Calculated properties

In3GaAs2Sb2 (Pm) by r²SCAN+D3(BJ) => N(E) within ~0.4 eV of EF 0.374 states/eV per atom
fluorite-type strontium chloride (Fm3̄m, cubic) by DFT (PBEsol) => computed band gap 5.25 eV; vs measured: band gap 7.5 eV (Cl K and L2)
C₃Ge₅ (P4̄3m, cubic) by DFT (PBE) => Voigt–Reuss–Hill shear modulus 93.13 GPa, Young's modulus E in the Hill approximation 223.6 GPa, second-order elastic constant C11 218.8 GPa, second-order elastic constant C12 77.02 GPa, second-order elastic constant C44 111.8 GPa, maximum zone-centre vibrational frequency of the computational cell 592.8 cm⁻¹
BiSbTe₃ (P2₁/m, monoclinic), freestanding sheet, 2 layers by PBE+D3(BJ) => energy of cleavage 0.45 J m-2
FeRu₃, (0001)-oriented film, about 8 Å thick by DFT (PBEsol) (remark: doubtful) => work function Φ 5.17 eV
AlGeMo (P3₂12, trigonal) by LAK (remark: doubtful: it includes the strain energy of another functional's geometry) => formation energy from the elements -0.23 eV per atom
IGZO (R3m, rhombohedral) by MACE-MPA-0 (machine-learned potential) => average volume per atom 12.2 A^3/atom
Sn3Si5C4Ge4 (P3m1), neutral Ge vacancy (site 4 of 4), 48-atom cell, from the pure elements by PET-OMat-S (machine-learned potential) => formation energy -1.49 eV